compound; space group; system; functional; remark; result; experiment
rock-salt SrTe; Fm-3m; +3% biaxial strain in the (001) plane; PBE; without LO-TO splitting; highest Γ-point phonon frequency 121 cm-1; -
β-Si3N4; P63/m; at 4 GPa; PET-MAD-S 1.6 (machine-learned potential); -; average volume per atom 10.2 A^3/atom; Si3N4 (P63/m) at ambient pressure: volume = 10.40 Å³/atom (295 K, diffraction)
cuprous aluminate; P3m1; -; SevenNet-0 (machine-learned potential); without LO-TO splitting; highest Γ-point phonon frequency 818 cm-1; CuAlO2 (delafossite, R-3m): highest zone-centre phonon = 767 cm⁻¹ (powder, Raman spectroscopy)
Ru₃Ni; P6̄m2; -; PBEsol; -; average volume per atom 12.7 A^3/atom; -
germanium monosulfide; Cmcm; -; rev-vdW-DF2; -; formation energy per atom -0.36 eV per atom; GeS (Pnma): formation enthalpy = -69 kJ/mol (298 K)
BaSrRu2O6; Imm2; -; MACE-MPA-0 (machine-learned potential); -; average volume per atom 13.0 A^3/atom; -
ZrW₂TiSi₄; Pmm2; (100) plane strained biaxially by -0.5%; LDA; -; "longest Zr–X distance (X = first-shell neighbor) 2.989 Å; out-of-plane strain ε⊥ for the (100) orientation 0.488 %"; -
cubic perovskite GeTiO₃; -; -; PBE; doubtful; CBM effective mass 0.28 m0; -